Simulation summary

Compound  Space group  System  Theory  Average volume per atom [Å^3/atom]  experiment
W3MoSe8  Pmm2  +4.5% biaxial strain in the (010) plane  PET-OMAD-S+D3(BJ) (machine-learned potential)  20.0  -
strontium hafnium lead oxide (Sr2HfPbO6)  Fm-3m  at 5 GPa  PET-OMAD-S (machine-learned potential)  13.9  -
Ta2Zr3CN4  Amm2  -  PET-OMat-S (machine-learned potential)  12.0  -
CIn2SV  P-6m2  -  BLYP  21.3  -
SnSi3O8  C2/m  Cm order  SevenNet-0+D3(BJ) (machine-learned potential)  8.9  -
Zn3Bi2 intermetallic  Pn-3m  at 3 GPa  PW91  26.3  -
indium gallium aluminum nitride (InGa3Al2N6)  R3  -  PET-OMAD-S (machine-learned potential)  11.7  -
O2Si  I41/amd  +4.5% biaxial strain parallel to (100)  SevenNet-0 (machine-learned potential)  9.3  unstrained O2Si (P3121): volume 12.56 Å³/atom (diffraction)
Ni3Cu intermetallic  I4/mmm  -  MEAM (force field)  11.1  -
magnesium zinc cadmium oxide (MgZn4CdO6)  P3m1  +1.6% biaxial strain parallel to (0001)  PET-OMAD-S+D3(BJ) (machine-learned potential)  12.4  -
vanadium silver indium phosphide (VAgIn2P7)  P21/m  -  DFT-PBE  20.9  -
BGaS2  P-6m2  -  DFT (LDA)  16.5  -
O6SiSnZn2  R3  +1% biaxial strain parallel to (11-20)  DFT-r2SCAN  10.0  -
rutile GeO2  -  -1.2% biaxial strain parallel to (001)  PET-OMAD-S (machine-learned potential)  9.3  unstrained GeO2 (P42/mnm): volume 9.22 Å³/atom (diffraction)
Ag5NiSn2  Pmm2  at 3 GPa  vdW-DF2  20.2  -
yttrium gallium aluminum oxide (YGaAl2O6)  Cm  -  MACE-MPA-0 (machine-learned potential)  11.6  -
CaCo2SnO6  R32  -  MACE-MPA-0 (machine-learned potential)  10.7  -
InAlN2  I-42d  -  PET-OMAD-S (machine-learned potential)  12.7  -
GaScO3  R-3  -  SevenNet-0 (machine-learned potential)  11.0  -
niobium antimonide (Nb3Sb)  Pm-3n  -1.6% biaxial strain parallel to (001)  SevenNet-l3i5 (machine-learned potential)  18.4  unstrained Nb3Sb (Pm-3n): volume 18.24 Å³/atom (diffraction)
manganese sulfide (MnS)  I-4m2  +1% biaxial strain parallel to (001)  PET-OMat-S (machine-learned potential)  22.7  unstrained MnS (F-43m): volume 21.95 Å³/atom (diffraction)
Ge7Si  Cmm2  +2% biaxial strain parallel to (001)  DFT-r2SCAN  23.1  -
AuNiSe2  Amm2  at 1.5 GPa  DFT-PBEsol  20.2  -
Al5AsSb4  R3m  -  DFT-PBEsol  28.0  -